DFT results

When Cs2NaRhCl6 in Fm-3m is calculated with PET-MAD-S 1.6 (machine-learned potential) (remark: without LO-TO splitting), the highest optical phonon frequency at Γ is 303 cm-1.
When Ag2HgSiSe3Te in Cm (-0.75% biaxial strain in the (001) plane) is calculated with r²SCAN, the cell length a is 8.469 Å, the cell parameter along the b axis is 8.311 Å, the c lattice constant is 7.392 Å, the volumetric mass density is 6.219 g/cm³, the average nearest-neighbour interatomic distance is 2.460 Å and the shortest Se nearest-neighbour distance is 2.282 Å.
We ran PET-OMat-S+D3(BJ) (machine-learned potential) on AgHg2GaSe4 in I-42m (remark: without LO-TO splitting) and found that its highest optical phonon frequency at Γ is 232 cm-1.
When nickel monosilicide in Pmmn, No. 59 is calculated with GGA-PBEsol (remark: without LO-TO splitting), the highest optical phonon frequency at Γ is 416 cm-1. When NiSi (Pnma) is measured, the highest zone-centre phonon is 398 cm⁻¹ (film, Raman scattering at room temperature).
We ran SevenNet-0 (machine-learned potential) on ReAlSn in I4mm, No. 107 and found that its elastic modulus C$_{44}$ is 19.96 GPa, its Voigt-Reuss-Hill Poisson ratio ν$_{VRH}$ is 0.403, its polycrystalline P-wave velocity is 3.629 km/s, its v$_t$ (polycrystal) is 1.465 km/s and its θ$_D$ from the mean sound velocity is 193.6 K.
We ran DFT-LDA on CdZn$_2$SeTe$_2$ in P2, No. 3 ([010] axis strained uniaxially by +2.4%) and found that its lowest zone-center optical phonon frequency (negative if imaginary) is 18.77 cm-1.
When Cs$_2$Cd$_2$SSe$_2$ in C2/m, No. 12 ((100)-plane biaxial strain: -2%) is calculated with HSE, the cell length a is 14.54 Å, the cell parameter along the b axis is 4.364 Å, the c lattice constant is 8.636 Å, the volumetric mass density is 4.811 g/cm³, the average nearest-neighbour interatomic distance is 2.797 Å and the shortest S nearest-neighbour distance is 2.486 Å.
When AuBiS2 in R-3m (-1.5% biaxial strain in the (0001) plane) is calculated with PET-OMat-S (machine-learned potential) (remark: without LO-TO splitting), the highest optical phonon frequency at Γ is 376 cm-1.
When Ti5Ru in Cmmm (+3% uniaxial strain along [100]) is calculated with CHGNet 0.3.0 (machine-learned potential), the average volume per atom is 17 Å^3/atom.
We ran PBEsol+DMFT on Sr$_2$LaFeO$_6$ in Fm-3m, No. 225 (remark: not the ground state) and found that its calculated band-gap energy is 2.1 eV.
When InAl$_4$Sb$_5$ in Imm2, No. 44 is calculated with GGA-PBEsol, the average volume per atom is 30 Å^3/atom.
We ran r²SCAN on LiCa$_2$AgCl$_6$ in R3, No. 146 and found that its calculated band-gap energy is 4.3 eV.